{"formula": "NiS2", "sg": "P63mc", "case": "-3.6% uniaxial strain along [11-20], other dimensions held", "xc": "DFT (LDA)", "calculated VBM–CBM gap [eV]": 0.0, "experimental value": "unstrained NiS2 (cubic pyrite, Pa-3): band gap = 0.3 eV (300 K, optical studies)"}
{"formula": "ordered Sr0.5Ca0.5MgCu2", "sg": "No. 123", "case": "-1% uniaxial strain along [100]", "xc": "DFT-PBEsol", "calculated VBM–CBM gap [eV]": 0.0}
{"formula": "Mo2Ag2CuAl3", "sg": "P4mm", "xc": "PBEsol+DMFT", "calculated VBM–CBM gap [eV]": 0.0}
{"formula": "SnInCa", "sg": "No. 194", "case": "at 0.5 GPa", "xc": "HISS", "calculated VBM–CBM gap [eV]": 0.0}